Simulation summary

Task: estimate the HSE06 result for tetragonal TiMo₅Ir₂ (P4̄m2).
Answer: D(E) averaged from about 0.2 eV below to about 0.2 eV above EF 0.632 states/eV per atom

Q: What does r²SCAN give for hexagonal Ta₂HfB₆ (P6/mmm)?
A: The D(E) averaged from about 0.2 eV below to about 0.2 eV above EF is 0.247 states/eV per atom.

Task: estimate the PBEsol result for Ca3Al4Sn2 (P-62m) (remark: doubtful).
Answer: D(E) averaged from about 0.2 eV below to about 0.2 eV above EF 0.316 states/eV per atom

Task: estimate the HSE06 result for orthorhombic PbGe (Imm2).
Answer: D(E) averaged from about 0.2 eV below to about 0.2 eV above EF 0.110 states/eV per atom

Task: estimate the r²SCAN result for VPdNi2Ge2 (P4mm) (at 15 GPa).
Answer: D(E) averaged from about 0.2 eV below to about 0.2 eV above EF 0.782 states/eV per atom

Task: estimate the r2SCAN+rVV10 result for tetragonal PdNiGe (P4/nmm) (+1.5% biaxial strain in the (110) plane).
Answer: D(E) averaged from about 0.2 eV below to about 0.2 eV above EF 0.175 states/eV per atom

Task: estimate the r2SCAN+SOC result for tetragonal Ti₃Cu₂Zn (P4/mmm).
Answer: D(E) averaged from about 0.2 eV below to about 0.2 eV above EF 0.616 states/eV per atom, maximum local spin moment 0.678 Bohr magnetons and max. abs. orbital moment on a single atom 0.005 Bohr magnetons

Task: estimate the rSCAN result for hexagonal ScCuSi (P6₃/mmc) (+1.6% biaxial strain in the (0001) plane, other dimensions held).
Answer: D(E) averaged from about 0.2 eV below to about 0.2 eV above EF 0.380 states/eV per atom, strain energy Es 7.861 meV/atom and average in-plane stress (σxx + σyy)/2 (tensile > 0) 4.957 GPa

Q: What does HSE06 give for PtAuIn2 (P-3m1)?
A: The D(E) averaged from about 0.2 eV below to about 0.2 eV above EF is 0.348 states/eV per atom, the ⟨vF⟩ is 10.28 10⁵ m/s, the GH is 20.43 GPa, the Hill-averaged Young's modulus is 57.38 GPa, the elastic stiffness c11 is 110.0 GPa and the elastic stiffness c12 is 97.19 GPa.

Task: estimate the LDA result for trigonal Ti₂SSeTe₂ (P3m1).
Answer: D(E) averaged from about 0.2 eV below to about 0.2 eV above EF 0.860 states/eV per atom

Task: estimate the HISS result for NbTi2Mo5 (I4/mmm).
Answer: D(E) averaged from about 0.2 eV below to about 0.2 eV above EF 0.989 states/eV per atom

Task: estimate the r²SCAN result for hexagonal Ti₆GeSi₂ (P6̄2m).
Answer: D(E) averaged from about 0.2 eV below to about 0.2 eV above EF 0.567 states/eV per atom

Q: What does r²SCAN give for trigonal Ga₃PSb₂ (P3m1) (on the lattice of Ga3PAs2)?
A: The D(E) averaged from about 0.2 eV below to about 0.2 eV above EF is 0.017 states/eV per atom.

Q: What does r²SCAN give for monoclinic Lu₂CuAl₃ (Cm)?
A: The D(E) averaged from about 0.2 eV below to about 0.2 eV above EF is 0.553 states/eV per atom, the isotropically averaged Drude plasma energy is 3.990 eV and the bulk resistivity × MFP, directional mean is 15.18 10⁻¹⁶ Ω m².

Q: What does HSE06 give for orthorhombic Y₂AgGe (Amm2) (on the lattice of Y2AgSi)?
A: The D(E) averaged from about 0.2 eV below to about 0.2 eV above EF is 0.450 states/eV per atom and the ⟨vF⟩ is 3.498 10⁵ m/s.

Task: estimate the r2SCAN+SOC result for orthorhombic ZrTa₃Zn₂ (Fmm2).
Answer: D(E) averaged from about 0.2 eV below to about 0.2 eV above EF 0.773 states/eV per atom

Q: What does HISS give for tetragonal TiVN (P4/nmm)?
A: The D(E) averaged from about 0.2 eV below to about 0.2 eV above EF is 0.268 states/eV per atom.

Task: estimate the HISS result for hexagonal CoZn₂Al₆ (P6̄2m).
Answer: D(E) averaged from about 0.2 eV below to about 0.2 eV above EF 0.289 states/eV per atom

Q: What does LAK give for Fe3Ge (Pm-3m) (-1.6% biaxial strain in the (001) plane)?
A: The D(E) averaged from about 0.2 eV below to about 0.2 eV above EF is 0.337 states/eV per atom, the ⟨vF⟩ is 6.105 10⁵ m/s, the spin polarization around the Fermi energy is 0.30 % and the maximum local spin moment is 2.795 Bohr magnetons.
Experiment gives unstrained Fe3Ge (Pm-3m) an ordered moment of 2.2 μB (for Fe, by magnetisation measurements).

Task: estimate the rev-vdW-DF2 result for orthorhombic SnSe (Fmm2) (at 1 GPa).
Answer: D(E) averaged from about 0.2 eV below to about 0.2 eV above EF 0.130 states/eV per atom

Task: estimate the MN12-SX result for TaCr2 (Fd-3m) (+1% uniaxial strain along [111]).
Answer: D(E) averaged from about 0.2 eV below to about 0.2 eV above EF 0.484 states/eV per atom

Task: estimate the r²SCAN result for IrRu2 (I4/mmm).
Answer: D(E) averaged from about 0.2 eV below to about 0.2 eV above EF 0.915 states/eV per atom, ⟨vF⟩ 6.007 10⁵ m/s, isotropically averaged Drude plasma energy 9.322 eV, ab-plane unscreened plasma frequency 9.614 eV, free-carrier plasma energy in the c direction 8.709 eV and bulk resistivity × MFP, directional mean 4.503 10⁻¹⁶ Ω m²

Task: estimate the r²SCAN result for tetragonal Pt₂AuCu (P4/mmm).
Answer: D(E) averaged from about 0.2 eV below to about 0.2 eV above EF 0.840 states/eV per atom and ⟨vF⟩ 4.122 10⁵ m/s

Task: estimate the LDA result for tetragonal Ni₂AuCd (P4/mmm) (+0.5% uniaxial strain along [100]).
Answer: D(E) averaged from about 0.2 eV below to about 0.2 eV above EF 0.682 states/eV per atom, ⟨vF⟩ 3.663 10⁵ m/s, strain energy Es 0.059 meV/atom and stress along the uniaxial loading direction (positive for tension) 0.341 GPa

Q: What does r²SCAN give for cubic IrRhCdGa (F4̄3m)?
A: The D(E) averaged from about 0.2 eV below to about 0.2 eV above EF is 0.285 states/eV per atom and the ⟨vF⟩ is 8.053 10⁵ m/s.

Q: What does r²SCAN give for Rh3NiAl4 (P4/mmm)?
A: The D(E) averaged from about 0.2 eV below to about 0.2 eV above EF is 0.363 states/eV per atom.

Q: What does rev-vdW-DF2 give for RhCuTe4 (P2/m) (+1.6% uniaxial strain along [100])?
A: The D(E) averaged from about 0.2 eV below to about 0.2 eV above EF is 0.299 states/eV per atom.

Q: What does WC give for trigonal Ru₃Ir₂Ag (P3m1)?
A: The D(E) averaged from about 0.2 eV below to about 0.2 eV above EF is 0.977 states/eV per atom.

Q: What does LDA give for monoclinic PbGe₉ (Cm)?
A: The D(E) averaged from about 0.2 eV below to about 0.2 eV above EF is 0.072 states/eV per atom.

Task: estimate the PBEsol+SOC result for rhombohedral HfZrSiP (R3m) (on the lattice of HfZrAsP).
Answer: D(E) averaged from about 0.2 eV below to about 0.2 eV above EF 0.706 states/eV per atom and ⟨vF⟩ 2.843 10⁵ m/s

Q: What does TM give for Ni2Ag3 (R-3m)?
A: The D(E) averaged from about 0.2 eV below to about 0.2 eV above EF is 0.799 states/eV per atom, the spin polarization around the Fermi energy is -44.39 % and the maximum local spin moment is 0.334 Bohr magnetons.

Q: What does optPBE-vdW give for cubic CrMn₂Ni (Fm3̄m) (+2.4% biaxial strain in the (001) plane) (remark: doubtful)?
A: The D(E) averaged from about 0.2 eV below to about 0.2 eV above EF is 1.154 states/eV per atom, the ⟨vF⟩ is 2.129 10⁵ m/s, the spin polarization around the Fermi energy is -43.38 %, the maximum local spin moment is 2.712 Bohr magnetons, the strain energy Es is 3.247 meV/atom and the average in-plane stress (σxx + σyy)/2 (tensile > 0) is 2.508 GPa.